Computed values

| crystal | space group | case | theory | remark | result | expt. |
|---|---|---|---|---|---|---|
| hexagonal lanthanum(III) oxide | P$\bar{3}$m1 | uniaxial strain ∥ [0001]: -2.4% | GGA-PBEsol | - | lowest optical phonon at the zone centre (negative if imaginary) 107.0 cm⁻¹; mean lattice thermal conductivity at 300 K 4.719 W/(m K); lattice thermal conductivity across the c axis at 300 K 4.512 W/(m K); lattice thermal conductivity along the c axis at 300 K 5.133 W/(m K); mean lattice thermal conductivity at 300 K with a single isotope of each element 4.721 W/(m K) | - |
| TaTiC2 | P4/mmm | 1 + 1 superlattice | GGA-PBEsol | - | volume 10.5 Å³/atom | - |
| AgCuAl | P3m1 | - | PET-OMat-S (machine-learned potential) | without LO-TO splitting | highest zone-center phonon 309 cm-1 | - |
| tetragonal BaIn$_{4}$ intermetallic | I4/mmm | - | GGA-PBEsol | doubtful: the k-mesh, or the interpolation on it, may be too coarse | resistivity at 300 K 30.2 μΩ cm | - |
| tetragonal WCu intermetallic | P4/nmm | - | EAM (force field) | doubtful: it relaxed to a cell whose proportions differ from the given one's by over 8% | volume 14.5 Å³/atom | - |
| fluorite-type SrCl2 | Fm-3m | - | DFT-LDA | - | computed band gap 5.10 eV | band gap = 7.5 eV |
| trigonal beryllium mercury zinc telluride (BeHgZnTe$_{3}$) | P3m1 | - | GGA-PBEsol | - | hole mass (harmonic mean over directions) 0.153 m_e; shear modulus (Hill average) 21.84 GPa; Young's modulus (Hill average) 57.05 GPa; elastic constant C11 77.65 GPa; elastic constant C12 31.51 GPa | - |
| rock-salt magnesia | - | P = 1.5 GPa | GGA-PBEsol | - | lattice constant a 4.203 Å; density 3.605 g/cm³; mean distance to the nearest neighbour 2.102 Å; shortest distance from Mg to its first shell of neighbours 2.102 Å; longest distance from Mg to its first shell of neighbours 2.102 Å; change in volume -0.932 % | MgO (Fm-3m) at ambient pressure: a = 4.21 Å (powder, X-ray diffraction); MgO (periclase, Fm-3m) at ambient pressure: density = 3.58 g/cm³ (298 K) |